With DFT (r2SCAN), we obtain for K3RbCdAs2 (R3m, rhombohedral) a hole effective mass (harmonic mean over directions) of 1.922 m_e.
Calculations on ZrGeO4 (I41/amd, tetragonal) with DFT (PBEsol) yield an effective mass of electrons of 0.58 m_e.
With DFT (r2SCAN), we obtain for PtRh (R-3m, rhombohedral) an atomic volume of 15 Å3/atom.
As measured, Zr2Si (I4/mcm) has a band gap of 0 eV (tetragonal, metallic, no gap). Calculations on Zr2Si (I4/mcm, tetragonal) with DFT (r2SCAN) yield a theoretical band gap of 0.0 eV.
With r2SCAN+rVV10, we obtain for Li5AgCu4 (Cmmm, orthorhombic) a density of states N(E) averaged over approximately E_F ± 0.2 eV of 0.299 states/eV per atom.
With hybrid DFT (HSE06), we obtain for Ba3Ag2Cd2As4 (P-3m1, trigonal) (in the Ba3Au2Cd2As4 lattice) a theoretical direct band gap of 0.416 eV.
Calculations on Ag3Co (I4/mmm) with LDA (VWN) (remark: not the ground state) yield a magnetic moment of 0.4 Bohr magnetons per atom.
Experiment gives BeSe (F-43m) a band gap of 4.2 eV. Calculations on BeSe (P-3m1) with B3PW91 yield a theoretical band gap of 4.3 eV.
With hybrid DFT (HSE06), we obtain for Ba4Te3O (Pm-3m) (remark: doubtful: it includes the strain energy of another functional's geometry) a mixing enthalpy with respect to Fm-3m BaO and Fm-3m BaTe of 333.7 meV atom⁻¹.
With DFT (r2SCAN), we obtain for PbTi2O5 (Pmmn, orthorhombic) (3 GPa) a lattice parameter a of 3.834 Å, a unit cell dimension b of 11.79 Å, a unit-cell edge length c of 4.292 Å, a theoretical density of 6.553 g/cc, an average nearest-neighbor distance ⟨d_NN⟩ of 1.911 Å and a shortest Ti–X distance (X in the first shell) of 1.710 Å.
Calculations on Rb2MnI4 (I4/mmm, tetragonal) (biaxially strained by -2.25% in the (001) plane) with DFT (r2SCAN) yield a maximum phonon frequency at Γ (simulation cell) of 167.6 cm-1, a maximum local spin moment of 4.538 Bohr magnetons, a strain energy of 3.937 meV atom⁻¹ and a mean in-plane stress (negative in compression) of -0.685 GPa.
With DFT (PBEsol), we obtain for ordered Cd0.2Mg0.2Zn0.6S0.4Te0.6 (Cm, monoclinic) a G_Hill of 21.21 GPa, a Young's modulus E in the Hill approximation of 56.14 GPa, a maximum phonon frequency at Γ (simulation cell) of 331.7 cm-1, a mixing enthalpy with respect to Cm CdZn4S2Te3 and Cm CdMg4S2Te3 of -25.97 meV atom⁻¹, a Poisson's ratio ν_H in the Hill approximation of 0.324 and a longitudinal sound speed in the polycrystalline material of 4.049 km/s.
Measurements on AgInTe2 (I-42d) find a volume of 33.02 Å³/atom (diffraction). With DFT-LDA, we obtain for AgInTe2 (I-42d, tetragonal) an atomic volume of 32 Å3/atom.
Calculations on ordered SrAl2Te2.5Se1.5 (P1, triclinic) with DFT (PBEsol) yield a theoretical density of 4.618 g/cc, an average nearest-neighbor distance ⟨d_NN⟩ of 2.614 Å, a lattice parameter a of 6.463 Å, a unit cell dimension b of 7.997 Å, a unit-cell edge length c of 8.056 Å and an average distance between Te and its 2 nearest neighbours of 2.627 Å.
With hybrid DFT (HSE06), we obtain for Cs2KMoI6 (Fm-3m, cubic) a theoretical band gap of 2.9 eV.
Calculations on Ga2Si2O7 (C2/m, monoclinic) with TASK yield a theoretical band gap of 5.9 eV.
With DFT (r2SCAN), we obtain for eta-AuSn4 (Ccce, orthorhombic) ((001) plane strained biaxially by +1.6%, remaining dimensions unchanged) a theoretical band gap of 0.0 eV.
Calculations on ordered LuSi0.75Ge0.25S (I-42m, tetragonal) with DFT (r2SCAN) yield a density of states N(E) averaged over approximately E_F ± 0.4 eV of 0.241 states/eV per atom, a maximum phonon frequency at Γ (simulation cell) of 331.5 cm-1 and a mixing enthalpy with respect to P4/nmm LuGeS and P4/nmm LuSiS of 2.739 meV atom⁻¹.
Calculations on Ti2AlCu (P4/mmm, tetragonal) with MACE-MPA-0 (machine-learned potential) (remark: doubtful: the cell is unstable against strain in DFT) yield a bulk modulus B_0 of 117 GPa.
With hybrid DFT (HSE06), we obtain for LaAg2Ga2 (I4/mmm, tetragonal) (remark: without LO-TO splitting) a top zone-centre optical mode of 220 cm-1.
Calculations on HfSn2SiO8 (Cmm2) with PET-OMAD-S (machine-learned potential) (remark: without LO-TO splitting) yield a top zone-centre optical mode of 795 cm-1.
Calculations on LiLuC2O6 (R-3, rhombohedral) (+1.6% uniaxial strain parallel to [0001]) with rMS-RPBEl yield an atomic volume of 11 Å3/atom.
Calculations on ordered Cd0.5Hg0.25Zn0.25Te (Pmm2, orthorhombic) with r2SCAN+rVV10 yield an effective mass of electrons of 0.07 m_e.
Calculations on Hf4AuSiC2 (P-6m2, hexagonal) with PET-MAD-S 1.6 (machine-learned potential) yield an atomic volume of 16 Å3/atom.